Simulation summary

When Mg$_{2}$CdZnO$_{4}$ (magnesium cadmium zinc oxide) (space group Cm) is calculated with PBEsol+D3(BJ), the volume is 12.7 Å3/atom.
When LaNbO4 (space group I41/a) (at 9 GPa) is calculated with GGA-PBE, the volume is 13.4 Å3/atom. Experiment gives LaNbO4 (C2/c) at ambient pressure a volume of 13.85 Å³/atom (diffraction).
When PbGa$_{2}$O$_{4}$ (lead gallium oxide) (space group Cc) ((001) in-plane biaxial strain of -1.5%) is calculated with LDA, the volume is 14.3 Å3/atom. Measurements on unstrained PbGa2O4 (P1) find a volume of 15.07 Å³/atom (diffraction).
We ran GGA-PBE on NiCu$_{2}$Zn intermetallic (space group P4/mmm) and found that its volume is 12.1 Å3/atom. Experimentally, NiCu2Zn (P4/mmm) has a volume of 12.01 Å³/atom (diffraction).
When MnFe$_{2}$ intermetallic (space group P-3m1) ((0001) in-plane biaxial strain of +0.75%) is calculated with GGA-PBE, the volume is 11.4 Å3/atom.
We ran GGA-PBE on AgInCuSn (space group Pm) (at 2 GPa) and found that its volume is 20.4 Å3/atom.
We ran PBE+U on InMnZrF7 (space group Cmcm) and found that its volume is 15.8 Å3/atom.
We ran LDA on Ge$_{3}$N$_{8}$Si$_{2}$Sn (space group Pm) and found that its volume is 12.0 Å3/atom.